Calculated properties

crystal & space group & case & functional & remark & calculated band gap [eV] & lab value \\
\hline
NiClI & - & 2D sheet, -1% biaxial strain in its plane & LDA+U & - & 0.6 & - \\
Ta2O5 & Pmmn & -1% uniaxial strain along [001] & GGA-PBEsol & - & 2.0 & unstrained Ta2O5 (phase not stated): band gap = 4.2 eV (300 K) \\
Al13Os4 & C2/m & +1.5% uniaxial strain along [100] & SCAN & - & 0.0 & unstrained Al13Os4 (C2/m): band gap = 0 eV (a metal, no gap) \\
BaSrZrTiO$_{6}$ & #216 & +2% biaxial strain in the (001) plane & optB88-vdW & - & 2.3 & - \\
GeSi5N8 & Pm & +1.5% biaxial strain in the (001) plane & PBE+D3(BJ) & - & 3.7 & - \\
hexagonal ZnSe & - & +1% biaxial strain in the (0001) plane & GGA-PBEsol & - & 1.3 & unstrained ZnSe (wurtzite, P63mc): band gap = 2.8 eV \\
SnZnO2 & P4mm & at 6 GPa & HSE06@PBE & - & 1.2 & - \\
La$_{2}$YLuO$_{6}$ & #156 & - & B3LYP & - & 5.5 & - \\
Li2AuP & P63/mmc & +2.4% biaxial strain in the (0001) plane & GGA-PBEsol & - & 0.0 & - \\
TaNbN$_{2}$ & #44 & +3% biaxial strain in the (001) plane, other dimensions held & HSE06@PBE & - & 1.0 & - \\
Cr$_{2}$HfZrN$_{4}$ & #65 & -4.5% biaxial strain in the (001) plane, other dimensions held & GGA-PBE & - & 0.0 & - \\
Ga$_{3}$NSb$_{2}$ & #119 & - & HSE06 & - & 0.0 & - \\
CuInSSe & #24 & - & MS2 & doubtful: the gap is so narrow that the bands may be crossed or inverted & 0.1 & CuInSSe (I-42d): band gap = 1.25 eV (powder, diffuse reflectance) \\
PNbSe$_{4}$ & #65 & - & AM05 & - & 0.0 & - \\
Co$_{4}$NiSi$_{10}$ & #12 & +0.8% uniaxial strain along [001] & GGA-PBE & - & 0.0 & - \\
AgInBi & Imm2 & -1% uniaxial strain along [010] & PBE+D3(BJ) & - & 0.0 & - \\
VMnP2S6 & C2 & - & GGA-PBE & - & 0.9 & - \\
InAlAs$_{2}$ & #156 & +3.6% uniaxial strain along [0001] & GGA-PBEsol & doubtful: the gap is so narrow that the bands may be crossed or inverted & 0.1 & - \\
Ta$_{2}$Nb$_{2}$CN$_{3}$ & #187 & +1.6% biaxial strain in the (0001) plane, other dimensions held & AM05 & - & 0.0 & - \\
SnSb & #53 & -2% biaxial strain in the (001) plane & GGA-PBEsol & - & 0.0 & unstrained SnSb (alloy, R-3m): band gap = 0 eV (metallic, no gap) \\
PbZnO$_{2}$ & #99 & - & HSE06@PBE & - & 2.9 & - \\
rock-salt CdO & - & - & PBE+SOC & - & 0.0 & optical gap = 2.1 eV (mostly optical values, may exceed electronic gap) \\
ScTaO$_{4}$ & #4 & - & GGA-PBE & - & 3.2 & - \\
monoclinic Nb$_{6}$C$_{5}$ & - & -1.2% biaxial strain in the (001) plane & AM05 & - & 0.0 & unstrained Nb6C5 (phase not stated): band gap = 0 eV (a metal, no gap) \\
Ge$_{3}$N$_{4}$ & #159 & +2.4% uniaxial strain along [0001] & GGA-PBEsol & - & 2.2 & - \\
SiS2 & P42/mnm & - & WC & - & 0.0 & - \\
MnZnS2 & Cm & - & PW91 & - & 1.3 & - \\
SnSiGe$_{2}$ & #156 & P3m1 order with 17% unlike pairs & HSE06 & doubtful: the step to a band edge, which was taken from another method's bands, may not hold here & 0.0 & - \\
In$_{2}$SeS & #31 & - & HSE06@PBE & - & 1.2 & - \\
Tl4V2O7 & P-3m1 & +2% uniaxial strain along [1-100] & HSEsol & - & 3.4 & - \\
Fe7Co & P2/m & - & GGA-PBE & - & 0.0 & - \\
HfZrSe$_{4}$ & #164 & +2.25% biaxial strain in the (0001) plane & PBE+D3(BJ) & - & 0.2 & - \\